DFT results

According to HSE06 hybrid DFT, ordered Cd0.8Zn0.2Se (space group I-4, #82) (biaxially strained by -1.2% in the (001) plane) has a calculated min. direct gap of 1.607 eV, a harmonic average of the effective mass of holes over crystal directions of 0.276 m0, an energy difference ΔE with respect to the unstrained lattice of 1.503 meV/atom and an average in-plane stress (tensile positive) of -0.638 GPa. At the HSE06 hybrid DFT level, Sr3Sc2Cu2O5Se2 (space group I4/mmm) shows a calculated min. direct gap of 2.793 eV. As measured, it has a band gap of 2.9 eV. At the HISS level, carbon bisulfide (space group Cmce, #64) shows a calculated min. direct gap of 4.627 eV. At the GW (G0W0 from HSE06) level, Na2HgSnCl6 (space group R3, #146) shows a calculated min. direct gap of 3.983 eV. At the LDA+U level, ordered Mg0.5Zn0.5O (space group P3m1, #156) shows a calculated min. direct gap of 2.442 eV. Measurements on Mg0.5Zn0.5O (alloy, P63mc) find a band gap of 4.5 eV (film). According to HSE06 hybrid DFT, PbBi2Ta2O9 (space group I4/mmm, #139) has a calculated min. direct gap of 3.966 eV and a median optical excitation energy of 7.491 eV. According to HSE06 hybrid DFT, AgSbSeS (space group R3m, #160) has a calculated min. direct gap of 1.305 eV and a harmonic average of the effective mass of holes over crystal directions of 0.242 m0. According to HSE06 hybrid DFT, Na2SrSiSe4 (space group I-42m) has a calculated min. direct gap of 3.362 eV. At the DD-r2SCANH level, Hf3ZrO8 (space group Cmmm) shows a calculated min. direct gap of 5.770 eV. According to rVV10, CIAs (space group Pmmn, #59) has a calculated min. direct gap of 2.600 eV. At the HLE16 level, Lu5N3O3 (space group Pmm2) shows a calculated min. direct gap of 3.845 eV. According to HSEsol, CdSbO2F (space group P21/m, #11) (-2% uniaxial strain parallel to [010]) has a calculated min. direct gap of 3.048 eV. According to r2SCAN meta-GGA, Mg2Zn3S2Se3 (space group Imm2, #44) (+2% biaxial (010) strain at constant perpendicular cell length) has a calculated min. direct gap of 2.307 eV. According to GW (G0W0 from r2SCAN), Cd2HgZn2Te5 (space group I-4m2, #119) has a calculated min. direct gap of 1.562 eV. According to DD-r2SCANH, Y3ScO6 (space group R-3, #148) (biaxially strained by +0.75% in the (10-10) plane) has a calculated min. direct gap of 7.095 eV. According to HSE06 hybrid DFT, Cd2InVAs4 (space group I-4, #82) (biaxially strained by -0.75% in the (001) plane) has a calculated min. direct gap of 0.973 eV, an energy difference ΔE with respect to the unstrained lattice of 0.572 meV/atom and an average in-plane stress (tensile positive) of -0.464 GPa. According to r2SCAN meta-GGA, CdZrO3 (space group R-3) (on the lattice of NiZrO3) has a calculated min. direct gap of 4.599 eV. According to MS-PBEl, Ag2AsOF5 (space group Imm2, #44) has a calculated min. direct gap of 1.597 eV. At the DFT-LDA level, TlVN2 (space group Fd-3m, #227) shows a calculated min. direct gap of 0.594 eV. At the HSE06+D3 level, C4H6N6O3 (space group C2/c, #15) (biaxially strained by +2.4% in the (001) plane) shows a calculated min. direct gap of 3.645 eV. At the HSE03 level, Hf2ZrSe4Te2 (space group P-3m1, #164) (biaxially strained by +1.5% in the (0001) plane) (remark: doubtful: the smearing may have much effect on the result) shows a calculated min. direct gap of 0.682 eV. At the LC-ωPBE level, MgCd6ZnS8 (space group P-42m) (at 1 GPa) shows a calculated min. direct gap of 7.533 eV. At the DFT (PBEsol) level, Mg3HfSe2Br6 (space group P21/c, #14) shows a calculated min. direct gap of 1.876 eV. According to HSE06 hybrid DFT, Na2PtC6N6 (space group P-31m, #162) has a calculated min. direct gap of 7.244 eV.